| Compound | Space group | Case | experiment | Method | Remark | Average volume per atom [Å^3/atom] |
|---|---|---|---|---|---|---|
| CSiTaW | R3m, No. 160 | biaxial ε∥ = +1%, (0001) plane | - | DFT (PBE) | - | 13.8 |
| GePbC2 | P-6m2 | - | - | rVV10 | - | 19.0 |
| B4GaP5 | Cm, No. 8 | biaxial ε∥ = +1.2%, (001) plane | - | PET-OMat-S (machine-learned potential) | - | 13.5 |
| Mn2GaSn2 | Cmce | - | - | DFT (PBE) | - | 17.4 |
| GeHfO4 | P-4m2, No. 115 | - | GeHfO4 (I41/a): volume = 10.34 Å³/atom (diffraction) | DFT (PBEsol) | - | 10.4 |
| B1 AlN | - | - | AlN (P63mc): volume = 10.43 Å³/atom (diffraction) | DFT (PBE) | - | 8.4 |
| Fe2CoPd3Ni2 | Pmmm | - | - | DFT (LDA) | - | 12.0 |
| cubic perovskite BaO3Ti | - | biaxial ε∥ = -1.6%, (001) plane | unstrained BaO3Ti (Pm-3m): volume = 12.86 Å³/atom (diffraction) | rigid-ion Morse (force field) | - | 12.7 |
| orthorhombic tridymite (O2Si) | C2221, No. 20 | biaxial ε∥ = +2%, (001) plane | unstrained O2Si (C2221): volume = 15.08 Å³/atom (diffraction) | DFT (PBEsol) | - | 16.0 |
| CoNiRuSi6 | Imm2, No. 44 | - | - | DFT (PBE) | - | 13.7 |
| Nb2W | P-3m1, No. 164 | biaxial ε∥ = -0.5%, (0001) plane | - | DFT (PBE) | - | 17.3 |
| rock-salt ClRb | - | under an applied pressure of 1 GPa | ClRb (Fm-3m) at ambient pressure: volume = 35.63 Å³/atom (diffraction) | PET-OMat-S (machine-learned potential) | - | 35.4 |
| delafossite YCuO2 | R-3m | +0.5% uniaxial strain along [0001] | - | DFT (PBE) | - | 15.8 |
| Mn | Im-3m, No. 229 | - | Mn (I-43m): volume = 12.21 Å³/atom (298 K, diffraction) | DFT (PBE) | not the ground state | 10.9 |
| S5SeZn6 | P-4m2, No. 115 | - | - | Stillinger-Weber (force field) | - | 20.3 |
| ordered Ta0.5Nb0.5P | Imm2, No. 44 | - | - | PET-OMAD-S (machine-learned potential) | - | 15.5 |
| GeSi5N8 | Pm | -1.6% biaxial strain in the (010) plane | - | SevenNet-0+D3(BJ) (machine-learned potential) | - | 10.5 |
| cubic BiRb3 | Fm-3m, No. 225 | - | - | SCAN | - | 45.1 |
| ordered GaP0.8As0.2 | I-4m2, No. 119 | - | - | DFT (PBE) | - | 21.4 |
| ordered Mg0.75Zn0.25Se | Cmmm, No. 65 | - | - | SevenNet-0 (machine-learned potential) | - | 20.6 |
| Be3O4V | Pm-3m, No. 221 | - | - | DFT (r2SCAN) | - | 7.4 |
| Cu2S4SnTl2 | Ibam, No. 72 | - | volume = 22.58 Å³/atom (175 K, diffraction) | DFT (PBE) | - | 24.1 |
| spinel In2NiO4 | - | - | - | PET-OMat-S (machine-learned potential) | - | 13.2 |
| FeB-type TiSi | Pnma | -1.5% uniaxial strain along [100] | - | DFT (PBEsol) | - | 14.4 |